Computed values

Task: estimate the SevenNet-l3i5+D3(BJ) (machine-learned potential) result for a neutral vacant Se site (site 3 of 4) in monoclinic ordered Cd0.75Hg0.25Se (#6) (32-site supercell, all Δμ = 0 relative to the elemental phases).
Answer: formation energy E_f 1.9 eV

Q: What does r2SCAN+rVV10 give for neutral Si on the Mn site in tetragonal Mn4YLaSi4 (#123) (supercell of 30 atoms)?
A: The mean density of states in a window of roughly ±0.4 eV centred on EF is 0.536 states/eV per atom, the spin polarisation near the Fermi level is -23.46 %, the total magnetization of the cell is 25.22 μB and the largest local spin magnetic moment μ_spin is 2.963 μB.

Q: What does HISS give for tetragonal MgLiFrTe2 (100) (#119) (11.5-Å-thick slab) (remark: doubtful: the cells may differ in a second way, such as a distortion that only some of them made, so their differences needn't come from the stated change)?
A: The calculated band gap is 2.5 eV.

Task: estimate the r2SCAN+D3(BJ) result for substitutional Sb on the S site (site 1 of 7) in trigonal Mo3TaS7Te (#156) (1 of 28 replaced).
Answer: a-axis length 3.243 angstrom, c 25.36 angstrom, average bond length at the dopant site (3 nearest neighbors) 2.866 angstrom and lattice volume change on a per-atom basis 1.316 %

Task: estimate the GGA-PBEsol result for a neutral In interstitial in Ca5InGa2 (Fmmm) (32-atom cell).
Answer: mean density of states in a window of roughly ±0.4 eV centred on EF 0.758 states/eV per atom

Q: What does optB88-vdW give for monoclinic TiSb3P (#6)?
A: The mean density of states in a window of roughly ±0.4 eV centred on EF is 0.627 states/eV per atom.

Task: estimate the r²SCAN result for neutral Ni on the In site in trigonal In3NiY3Si2 (#157) (supercell of 27 atoms).
Answer: mean density of states in a window of roughly ±0.4 eV centred on EF 0.429 states/eV per atom

Q: What does HSE give for substitutional Re on the Co site in cubic Co2Ta (#227) (1 of 16 replaced) (remark: doubtful)?
A: The total magnetization of the cell is 31 μB.

Task: estimate the r2SCAN+D3(BJ) result for rhombohedral Pd3Hf (0001) (#166) (18.3-Å-thick slab).
Answer: surface energy per unit area 2.1 J/m^2

Q: What does HSE give for orthorhombic AgSbS2 (100) (#62) (15.4-Å-thick slab)?
A: The calculated minimum direct band gap is 1.570 eV.
Experiment gives bulk AgSbS2 (miargyrite, monoclinic, Cc) a band gap of 1.72 eV (powder, diffuse reflectance spectroscopy).

Task: estimate the r²SCAN result for tetragonal NiNbSi (#129).
Answer: ΔEf -0.7 eV/atom

Q: What does r²SCAN give for tetragonal Cu2Si (#129)?
A: The a-axis length is 3.616 angstrom, the c is 5.818 angstrom, the calculated density is 6.774 g/cc, the average nearest-neighbour interatomic distance is 2.373 angstrom and the mean interatomic distance between silicon and its 9 nearest neighbouring atoms is 2.493 angstrom.

Task: estimate the MACE-MPA-0 (machine-learned potential) result for a neutral Rh-on-Y antisite in Y2RhGa6 (P-3) (27-atom cell, from the pure elements).
Answer: formation energy E_f 2.0 eV

Q: What does HSE give for a neutral vacant P site (site 3 of 4) in monoclinic ordered AlP0.8As0.2 (#8) (50-site supercell, all Δμ = 0 relative to the elemental phases)?
A: The formation energy E_f is 4.8 eV.

Task: estimate the HSE result for monoclinic Nb2LaO6 (110) (#12) (11.0-Å-thick slab).
Answer: work function 3.0 eV

Q: What does HSE give for tetragonal Al3AuRu2 (110) (#123) (8.7-Å-thick slab) (remark: doubtful: it includes the strain energy of another functional's geometry)?
A: The surface energy per unit area is 1.9 J/m^2.